| crystal | symmetry | system | expt. | theory | remark | result |
|---|---|---|---|---|---|---|
| C49 TiSi2 | Cmcm | - | TiSi2 (Fddd): volume 14.14 Å³/atom (diffraction) | PBEsol | - | average volume per atom 13.9 Å³/atom |
| Si₂As₂O | Cmc2₁, no. 36 | - | - | HSE06@PBE | - | computed electronic band gap 1.66 eV |
| ordered Ga₀.₃₇₅Al₀.₆₂₅P | P3m1, no. 156 | silicon on the phosphorus site (next to 2 Al and 2 Ga), 1-in-16 replacement | - | PBE+D3 | doubtful: it includes the strain energy of another functional's geometry | energy of substitution 2.23 eV |
| TiVGe₄ | F222, no. 22 | - | - | MACE-MPA-0 (machine-learned potential) | - | average volume per atom 15.4 Å³/atom |
| RhPtO₄ | Cmmm, no. 65 | (010)-oriented surface, slab thickness = 6.4 Å | - | PBEsol | - | work function Φ 6.62 eV |
| SnSSe | R3m | neutral Sn vacancy (site 2 of 2), 24-atom cell, from the pure elements | - | PBEsol | - | defect formation enthalpy ΔH_f 5.22 eV |
| M'-YTaO₄ | P2/c, no. 13 | (010)-oriented surface, slab thickness = 16.3 Å | YTaO4 (P2/c): optical gap 5.1 eV (at an unstated temperature, from absorption and luminescence, on a powder) | AM05 | - | computed electronic band gap 4.04 eV |
| ZnSe | P4₂/mnm, no. 136 | - | ZnSe (F-43m): volume 22.55 Å³/atom (diffraction) | SevenNet-l3i5 (machine-learned potential) | - | average volume per atom 24.9 Å³/atom |
| TaSiC₂ | R3m, no. 160 | (112̄0)-oriented surface, slab thickness = 4.8 Å | - | PBE | doubtful: it includes the strain energy of another functional's geometry | surface energy 1.93 J/m2 |
| NbSnS4 | C2/m | sheet, 2 layers | - | PBE+D3(BJ) | - | work function Φ 5.69 eV |
| rock-salt LiCl | Fm-3m | (110) surface, 5.4 Å film | - | PBE+D3 | doubtful: it includes the strain energy of another functional's geometry | surface energy 0.65 J/m2 |
| BaCa5 | C2/m | - | - | PBE | - | bulk modulus B 15 GPa |
| Ni₂Cu₃ | R3̄m, no. 166 | (101̄1)-oriented surface, slab thickness = 6.5 Å | - | PBE | - | net magnetization 0.16 μB per atom |
| Co₂NiSi₆ | Immm, no. 71 | - | - | PBEsol | - | a 3.767 Å; lattice constant b 5.328 Å; cell parameter along the c axis 11.29 Å; calculated density 5.059 g/cm^3; mean NN distance 2.297 Å; minimum interatomic distance 2.291 Å |
| PtCuAl4 | I422 | (100) surface, 6.1 Å film | - | MS2 | - | computed electronic band gap 0.00 eV |
| SnSb₂Te₄ | R3̄m, no. 166 | sheet, 2-layer slab | - | LDA | - | IP 4.96 eV |
| AgAl | P6̄m2, no. 187 | (112̄0)-oriented surface, slab thickness = 7.3 Å | - | revPBE+D3(BJ) | - | work function Φ 4.08 eV |
| B2 MgLa | Pm-3m | - | - | PBE+D3(BJ) | - | electronic density of states near the Fermi level (within about 0.2 eV) 1.077 states/eV per atom; Fermi-surface average of v_F 3.450 10⁵ m/s |
| WMoSe4 | C2/m | sheet, 2 layers | - | PBE+D3(BJ) | - | E_vac − E_CBM 3.84 eV |
| 2H-SnS₂ | P3̄m1, no. 164 | - | a = 3.65, c = 5.88 Å (hexagonal), density 4.5 g/cm³ (hexagonal) | PBE+D3(BJ) | - | a 3.664 Å; cell parameter along the c axis 5.788 Å; calculated density 4.512 g/cm^3; mean NN distance 2.580 Å; mean interlayer spacing ⟨d⟩ 5.787 Å |
| Hf8C5N | C222 | - | - | PET-OMat-S (machine-learned potential) | - | formation enthalpy -0.99 eV per atom |
| ordered Cd₀.₅Zn₀.₅Se | R3m, no. 160 | (112̄0)-oriented surface, slab thickness = 4.2 Å | - | rSCAN | - | E_vac − E_CBM 3.70 eV |
| FeCoNi | Imm2, no. 44 | - | - | PBE | - | electronic density of states near the Fermi level (within about 0.2 eV) 1.133 states/eV per atom; Fermi-surface average of v_F 2.449 10⁵ m/s; spin polarization near the Fermi level -72.42 %; maximum local spin moment 2.582 μB |
| InGa₅P₆ | Cm, no. 8 | (010)-oriented surface, slab thickness = 17.5 Å | - | HSE06@PBE | - | E_vac − E_CBM 4.05 eV |
| ordered GaTe₀.₁₂₅Se₀.₃₇₅S₀.₅ | - | sheet | - | PBEsol | doubtful | IP 5.98 eV |
| Nb₃CN₂ | R32, no. 155 | neutral carbon on the nitrogen site, cell size N_atoms = 24 | - | LDA | - | electronic density of states near the Fermi level (within about 0.4 eV) 0.441 states/eV per atom |
| ordered Sn₀.₅Ge₀.₂₅Si₀.₂₅O₂ | Cmm2, no. 35 | niobium on the tin site (site 2 of 2), 1-in-8 replacement | - | PBEsol | doubtful | maximum local spin moment 0.394 μB |
| LiBeAs | P4/nmm, no. 129 | (100)-oriented surface, slab thickness = 7.5 Å | - | SCAN | - | E_vac − E_CBM 2.69 eV |
| BaSrTi2O6 | P4mm | neutral Li interstitial, 30-atom cell, from the pure elements | - | PET-OMat-S (machine-learned potential) | - | defect formation enthalpy ΔH_f 0.54 eV |
| SnGe₂SSe₂ | P3m1, no. 156 | (112̄0)-oriented surface, slab thickness = 7.9 Å | - | r2SCAN+rVV10 | - | E_vac − E_CBM 3.99 eV |
| MgHgSe2 | P3m1 | - | - | PBE+D3 | doubtful: it includes the strain energy of another functional's geometry | formation enthalpy -0.70 eV per atom |
| YIn3N4 | Pm-3m | C substituting for N (next to 6 In), 6.25% C | - | r2SCAN | - | electronic density of states near the Fermi level (within about 0.4 eV) 0.163 states/eV per atom |